PET-MAD-S 1.6+D3(BJ) (machine-learned potential) run on tetradymite-type Bi2Te2Se (R-3m), +5.4% shear strain between [11-20] and [1-100] (remark: without LO-TO splitting) finished: top optical phonon = 151 cm-1; vs lab value: unstrained Bi2Te2Se (ordered tetradymite, quintuple layers Te-Bi-Se-Bi-Te, R-3m): highest zone-centre phonon = 154.6 cm⁻¹ (single crystal, 10 K, Raman scattering)
PET-MAD-S 1.6+D3(BJ) (machine-learned potential) run on ordered Cd0.25Hg0.75O (Pm), +1% biaxial strain parallel to (010) (remark: without LO-TO splitting) finished: top optical phonon = 578 cm-1
HSE06 run on MoNZr (P4/nmm) (remark: without LO-TO splitting) finished: top optical phonon = 573 cm-1
HSE06 run on Cl4Cs2F2Mn (I4/mmm) finished: computed band gap = 2.13 eV
WC run on FeGeRuTi (F-43m), +3% strain applied along the [001] axis finished: energy relative to the unstrained cell = 10.52 meV/atom, uniaxial stress, positive in tension = 8.551 GPa
PBEsol run on SrTe (P63/mmc), -1.2% strain applied along the [11-20] axis finished: volume = 36.4 Å³/atom
r2SCAN run on Ca2SnTe3 (Immm), -2% strain applied along the [010] axis finished: longest distance from Sn to its first shell of neighbours = 3.214 Å, mean transverse strain = 0.220 %
PBEsol run on rock-salt TaC (Fm-3m), +3% uniaxial strain along [111], other dimensions held finished: lowest optical phonon at the zone centre (negative if imaginary) = 521.4 cm⁻¹